(100)-oriented tetragonal potassium nickel selenide KNi₂Se₂ surface in I4/mmm, 7.7 Å thick film
functional: PBEsol
DOS near EF (about ±0.2 eV): 1.008 states/eV per atom

(010)-oriented orthorhombic calcium germanide Ca₂Ge surface in Pnma, 7.2 Å thick film
functional: PBEsol
E_surf: 0.86 J m-2

cubic Mg₄TeSe₃ in P-43m
functional: PBE
harmonic average of the effective mass of holes over crystal directions: 0.484 m0
Voigt–Reuss–Hill shear modulus: 15.19 GPa
modulus of elasticity (Hill average): 40.68 GPa
Γ-point frequency of the computational cell's topmost phonon branch: 307.2 cm^-1
ΔE_mix vs. F-43m MgTe and F-43m MgSe: 15.79 meV per atom
νH: 0.339

Zr2CSn MAX phase in P63/mmc
functional: PBE
lattice parameter a: 3.377 angstrom
unit-cell parameter c: 14.70 angstrom
experiment: a = 3.358, c = 14.57 Å (211 MAX phase)

beta-PtI₂ in P2₁/c
functional: PBEsol
lattice parameter a: 6.717 angstrom
lattice constant b: 8.495 angstrom
unit-cell parameter c: 6.854 angstrom
ρ: 7.888 g/cm3
⟨dNN⟩: 2.595 angstrom
β angle of the conventional unit cell: 104.9 deg
experiment: density = 7.65 g/cm³

SnSi4C5 in I-4m2, neutral C vacancy (site 3 of 3), 50-atom cell, from the pure elements
functional: PET-OMat-S (machine-learned potential)
E_f: 1.19 eV

Mg2SnBr6 in C2/m, sheet, 2 layers
functional: TPSS
conduction band minimum below the vacuum level: 3.42 eV

monoclinic Ni₃Al₄ intermetallic in C2/m, (001) slab, 13.5 Å thick film
functional: PBEsol
E_surf: 1.63 J m-2

rhombohedral CoFe intermetallic in R-3m, (10-10) slab, 3.6 Å thick film
functional: PBEsol
E_surf: 2.76 J m-2

trigonal ZrSeTe in P3m1
functional: LDA
DOS near EF (about ±0.2 eV): 0.241 states/eV per atom
average Fermi velocity: 4.324 10⁵ m/s

SnGe in R-3m, (0001) surface, 7.2 Å film, hydrogen-capped
functional: PBEsol
DOS near EF (about ±0.2 eV): 0.026 states/eV per atom

hexagonal Zr₅GaSn₃ intermetallic in P6₃/mcm
functional: PBEsol
E_f: -0.75 eV per atom

(101)-oriented tetragonal thallium gallium telluride TlGaTe₂ surface in I4/mcm, 5.3 Å thick film
functional: HSE06@PBE
conduction band minimum below the vacuum level: 3.94 eV

PbSnSeTe in R3m, (11-20) surface, 8.7 Å film
functional: HSEsol
calculated band gap Eg: 1.14 eV

L12 MnNi3 in Pm-3m
functional: PBE
E_f: -0.12 eV per atom

anatase (TiO₂)
functional: HSE06
calculated direct band gap: 3.910 eV
experiment: smallest direct gap = 3.98 eV (anatase, experiment quoted from earlier work)

monoclinic titanium platinum palladium silicide Ti₃Pt₂Pd₃Si₈ in Pm, neutral Pt antisite on the Pd site (Pt(Pd)) (6-fold site), vs. pure elements, 32 atoms/cell
functional: PET-MAD-S 1.6 (machine-learned potential)
E_f: -0.39 eV

monoclinic indium aluminum gallium nitride In₃AlGa₂N₆ in Cm
functional: PBE+D3(BJ)
harmonic average of the effective mass of holes over crystal directions: 0.266 m0
ΔE_mix vs. Cm InGaN₂ and Cm InAlN₂: 6.310 meV per atom

(010)-oriented orthorhombic platinum germanide PtGe₂ surface in Pnnm, 9.3 Å thick film
functional: PBEsol
E_vac − EF: 4.72 eV

tetragonal potassium silver telluride KAgTe in P4/nmm, neutral Ag vacancy (V(Ag)), 24-atom supercell
functional: PBEsol
avg. 1NN radial relaxation around the defect (+ outward, − inward): -0.012 angstrom
largest atomic shift in the host crystal: 0.151 angstrom

orthorhombic Ca₃CdN₂I₂ in Cmm2
functional: PBEsol
cell volume per atom: 27.8 Å^3/atom

low quartz (SiO₂), (0001) slab, 7.3 Å thick film
functional: PBEsol
IP: 8.50 eV
experiment: SiO2 (amorphous): ionisation energy = 9.4 eV

cubic rubidium tungsten oxide RbWO₃ in Pm-3m
functional: PBEsol
DOS near EF (about ±0.4 eV): 0.203 states/eV per atom

(100)-oriented tetragonal GeSi₂C₂Sn surface in I-4m2, 7.0 Å thick film
functional: PET-OMAD-S (machine-learned potential)
E_surf: 1.40 J m-2